Compound & Space group & Case & Theory & Remark & Result & experiment \\
\hline
triclinic GaAl3Y4O12 & P-1 & - & LDA & - & average electron effective mass 0.60 mₑ & - \\
cubic GaSc3O & Pm-3m & with the lattice vectors of Sc3AlO & LDA & - & density of electronic states g(E) within roughly 0.2 eV on either side of the Fermi level 0.565 states/eV per atom & - \\
monoclinic SnSb2O6 & C2/c & - & r2SCAN & - & cell length a 17.19 Å; cell parameter along the b axis 4.853 Å; c 5.516 Å; ρ 6.614 g cm⁻³; mean nearest-neighbour (NN) spacing 1.974 Å; conventional unit-cell parameter β 90.78 degrees & - \\
trigonal Sn3ZrS6Te2 & P3m1 & - & HSE06+D3(BJ) & - & mean atomic volume 23.4 A^3/atom & - \\
monoclinic YNa2SbS4 & P2/m & - & HSE06 & - & computed band gap Eg 2.08 eV & - \\
trigonal NbHf3CN3 & P3m1 & - & r2SCAN & - & resistivity ρ at 300 K 59.7 μΩ·cm & - \\
P3O4Br & P4/mmm & - & MACE-MPA-0 (machine-learned potential) & - & lowest optical-branch frequency at the BZ center (negative for an imaginary mode) -471.0 cm⁻¹ & - \\
trigonal AlAsSiS & P3m1 & - & AFQMC & - & cohesive energy (E_coh) 4.174 eV per atom & - \\
tetragonal Ca2NaSbO & P4/mmm & - & PBEsol & - & heat of formation -1.68 eV per atom & - \\
SnF3 & C2/m & - & r2SCAN+D3(BJ) & - & ρ 5.754 g cm⁻³; mean nearest-neighbour (NN) spacing 2.057 Å; cell length a 5.128 Å; cell parameter along the b axis 6.474 Å; c 6.135 Å; conventional unit-cell parameter β 95.18 degrees & - \\
tetragonal HfCa2Ba4O8 & I4/mmm & - & MACE-MPA-0 (machine-learned potential) & - & heat of formation -2.88 eV per atom & - \\
monoclinic ZnLi2GeS2Se2 & C2 & - & MS2 & - & computed band gap Eg 2.17 eV & - \\
SO2 & P21 & at 1.5 GPa & CHGNet 0.3.0+D3(BJ) (machine-learned potential) & doubtful: it relaxed to a cell whose proportions differ from the given one's by over 8% & mean atomic volume 14.5 A^3/atom & SO2 (Aea2) at ambient pressure: volume 18.45 Å³/atom (143 K, diffraction) \\
rhombohedral MgCaSe2 & R3m & - & PBEsol & without LO-TO splitting & maximum zone-center phonon frequency (no LO-TO splitting) 306 cm⁻¹ & - \\
InZr2C MAX phase & - & - & AM05 & doubtful: it includes the strain energy of another functional's geometry & heat of formation -0.78 eV per atom & - \\
trigonal Ga2Zn2MgBa & P-3m1 & - & HSE06 & without LO-TO splitting & maximum zone-center phonon frequency (no LO-TO splitting) 202 cm⁻¹ & - \\
rhombohedral RuTi2Hf2 & R-3m & - & r2SCAN & - & density of electronic states g(E) within roughly 0.2 eV on either side of the Fermi level 0.603 states/eV per atom & - \\
tetragonal ZnMoNb6 & I4/mmm & - & HSEsol & - & computed band gap Eg 0.00 eV & - \\
monoclinic NbCrSr2O6 & C2/m & uniaxial strain ∥ [010]: +3% & r2SCAN+rVV10 & not the ground state & magnetization M 0.30 μ_B/atom & - \\
rhombohedral GeAs2Te4 & R-3m & uniaxial strain ∥ [1-100]: -3.6% & r2SCAN+rVV10 & - & lowest optical-branch frequency at the BZ center (negative for an imaginary mode) -69.09 cm⁻¹ & - \\
WRh & Pmma & - & HSE06 & without LO-TO splitting & maximum zone-center phonon frequency (no LO-TO splitting) 220 cm⁻¹ & - \\
CdIn2SnN4 & I-42m & on the lattice of CdIn2GeN4 & HSEsol & - & computed band gap Eg 0.78 eV & - \\
tetragonal AlCuTa & P4/nmm & - & PBEsol & - & mean atomic volume 15.1 A^3/atom & - \\
rhombohedral Al4P3N & R3m & - & rev-vdW-DF2 & - & computed band gap Eg 0.46 eV & - \\